DFT results

Formula & Space group & System & experimental value & Functional & Remark & Result \\
\hline
TaNb2Mn & Immm & - & - & PBEsol & - & bulk modulus 214 GPa \\
AgBiOSe & P4/nmm, #129 & - & band gap = 0.95 eV (powder, diffuse reflectance) & HSE06+D3(BJ) & - & theoretical band gap 1.11 eV \\
Sn$_{4}$SiGe$_{5}$ & Cm, #8 & - & - & r2SCAN & without LO-TO splitting & highest zone-center phonon frequency 367 cm-1 \\
HfIrCu & Cmcm, #63 & (010) in-plane biaxial strain of +1.6% & - & vdW-DF3-opt1 & - & volume 16.1 Å³/atom \\
Ca2N2S & C2/c & +0.8% uniaxial strain along [010] & - & HSE06 & - & volume 18.2 Å³/atom \\
CsLiZnF$_{6}$ & P312, #149 & keeping the CsLiHgF$_{6}$ lattice & - & LDA & - & density of states within about 0.2 eV of the Fermi level 1.602 states/eV per atom \\
Xe & P63/mmc & - & - & HSE06+D3 & without LO-TO splitting & highest zone-center phonon frequency 32 cm-1 \\
RbKMgCl$_{4}$ & I4mm, #107 & - & - & OFR2 & - & theoretical band gap 5.21 eV \\
Rb$_{2}$LiZrOF$_{5}$ & I4mm, #107 & - & - & AM05 & doubtful & hole mass (harmonic mean over directions) 2.886 m_e \\
PbSnTe$_{2}$ & R$\bar{3}$m, #166 & - & - & BEEF-vdW & - & volume 35.3 Å³/atom \\
MgGeTe$_{2}$ & P6$_{3}$mc, #186 & - & - & DSH & - & theoretical smallest direct gap 2.252 eV \\
rock-salt GaN & Fm-3m & +1.5% biaxial strain in the (110) plane & - & HSE06 & - & lowest optical phonon at the zone centre (negative if imaginary) 173.2 cm⁻¹ \\
RbBTiO$_{4}$ & F$\bar{4}$3m, #216 & - & - & r2SCAN & - & lowest optical phonon at the zone centre (negative if imaginary) 71.17 cm⁻¹; mean lattice thermal conductivity at 300 K 3.784 W/(m K); mean lattice thermal conductivity at 300 K with a single isotope of each element 3.800 W/(m K) \\
P & P2/m, #10 & [010] axis strained uniaxially by +0.5% & unstrained P (Cmce): volume = 19.03 Å³/atom (293 K, diffraction) & HSE06+D3(BJ) & - & volume 18.1 Å³/atom \\
CaLaZnTaO$_{6}$ & Cm, #8 & - & - & r2SCAN & without LO-TO splitting & highest zone-center phonon frequency 789 cm-1 \\
KNbO3 & P4mm & -2% uniaxial strain along [001] & - & SevenNet-l3i5 (machine-learned potential) & - & lowest optical phonon at the zone centre (negative if imaginary) -159.2 cm⁻¹ \\